Simulation summary

At the PBE level, LuZrPt2Au2 in Cm shows a formation energy of -0.92 eV per atom. At the MACE-MPA-0 (machine-learned potential) level, orthorhombic ScZrCo2In in No. 65 shows a formation energy of -0.34 eV per atom. At the PBEsol+D3(BJ) level, InGaAsSb in R3m (remark: doubtful: it includes the strain energy of another functional's geometry) shows a formation energy of -0.08 eV per atom. According to LDA, tetragonal NaLaHf2O6 in No. 121 (remark: doubtful: it includes the strain energy of another functional's geometry) has a formation energy of -3.55 eV per atom. At the PBE level, rhombohedral Pt2Bi3Sb in No. 148 (remark: doubtful: it includes the strain energy of another functional's geometry) shows a formation energy of -0.25 eV per atom. At the PET-OMat-S (machine-learned potential) level, monoclinic PtSSe in No. 11 (remark: doubtful: it includes the strain energy of another functional's geometry) shows a formation energy of -0.35 eV per atom. At the LDA level, orthorhombic Fe2Ni3 in No. 71 (remark: doubtful: it includes the strain energy of another functional's geometry) shows a formation energy of 0.01 eV per atom. At the LDA level, orthorhombic ordered Sc0.5In0.5N in No. 25 (remark: doubtful: it includes the strain energy of another functional's geometry) shows a formation energy of -1.11 eV per atom. At the SevenNet-0+D3(BJ) (machine-learned potential) level, a 2D sheet of monoclinic SnPtS2Se2 in No. 12 (1-layer) shows a formation energy of -0.29 eV per atom. According to rev-vdW-DF2, a 2D sheet of orthorhombic MoVTe4 in No. 51 (1-layer) has a formation energy of -0.16 eV per atom. According to PBE, hexagonal TiReSi in No. 189 has a formation energy of -0.73 eV per atom. According to PET-OMat-S (machine-learned potential), tetragonal NaZnSb in No. 129 has a formation energy of -0.30 eV per atom. According to PBE, rhombohedral SrTi2B2O7 in No. 155 (remark: doubtful: it includes the strain energy of another functional's geometry) has a formation energy of -2.63 eV per atom. According to PBE, Co2Ni2PtCuAl6 in Pmm2 (remark: doubtful: it includes the strain energy of another functional's geometry) has a formation energy of -0.57 eV per atom. According to MACE-MPA-0 (machine-learned potential), HfGe2TiO8 in C222 has a formation energy of -2.56 eV per atom. According to MACE-MPA-0 (machine-learned potential), Ba4Nb2O9 in P63/m has a formation energy of -2.97 eV per atom. According to PBEsol, CoNiAg2Cu4 in P4/nmm has a formation energy of 0.22 eV per atom. According to LDA, hexagonal RhGe in No. 186 (remark: doubtful: it includes the strain energy of another functional's geometry) has a formation energy of 0.13 eV per atom. In experiments on RhGe (Pnma), the formation enthalpy is -113.8 kJ/mol, or -0.5897 eV/atom (direct synthesis calorimetry). According to PBEsol, Nb4Zn3Al6Si3 in Pmm2 has a formation energy of -0.36 eV per atom. According to PBE, orthorhombic Nb2WCN2 in No. 38 has a formation energy of -0.77 eV per atom. At the PBEsol level, a 2D sheet of In2AlGaSe4 shows a formation energy of -0.47 eV per atom. According to PBEsol, orthorhombic TaNbO5 in No. 26 has a formation energy of -2.77 eV per atom. At the revPBE level, cubic Ca3ZnF8 in No. 221 shows a formation energy of -3.65 eV per atom. At the rVV10 level, TaMo3S8 in P-6m2 (remark: doubtful: it includes the strain energy of another functional's geometry) shows a formation energy of -1.00 eV per atom.